Simulation summary

crystal	symmetry	case	method	result	measured
rock-salt NaF	Fm-3m	-	BEEF-vdW	computed min. direct gap 6.35 eV	band gap = 11.5 eV
ilmenite NaBiO3	-	-	optB86b-vdW	E_form -1.28 eV/atom	-
SrFe2As2	I4/mmm	-	r2SCAN+rVV10	E_form -0.65 eV/atom	-
Bi2WO6	Pca2_1	on the r2SCAN structure	PBE0	computed band gap E_g 4.11 eV	-
body-centered cubic Ag3PO4	-	-	vdW-DF2	V/N 15.1 Å^3/atom	volume = 13.68 Å³/atom (diffraction)
zero-dimensional perovskite Cs4PbBr6	-	-	revPBE+D3	highest zone-center phonon frequency with LO-TO splitting 124 1/cm	-
B20 FeGe	P2_13	-	r²SCAN	speed of sound (shear) 2.87 km s⁻¹; Debye temperature θ_D 400 K	Debye temperature = 390 K (cubic B20, single crystal, calorimetric, low-temperature specific heat)
CeB4	P4/mbm	-	vdW-DF-cx	magnetic moment per atom 0.00 μ_B/atom	-
pseudobrookite MgTi2O5	-	-	PBE	E_form -3.00 eV/atom	formation enthalpy = -2509 kJ/mol, or -3.251 eV/atom (298 K, NIST-JANAF thermochemical tables)
melilite-type Sr2CdGe2OS6	-	-	HSEsol	E_form -1.37 eV/atom	-
sigma-Ta2Al	-	-	r2SCAN+rVV10	length of lattice vector a 9.880 Å; cell parameter along the c axis 5.176 Å	a = 9.828, c = 5.232 Å (Nb2Al type)
TmPO4	I41/amd	-	HSE06	bulk modulus B_0 156 GPa	bulk modulus = 135 GPa (zircon, high-pressure powder XRD)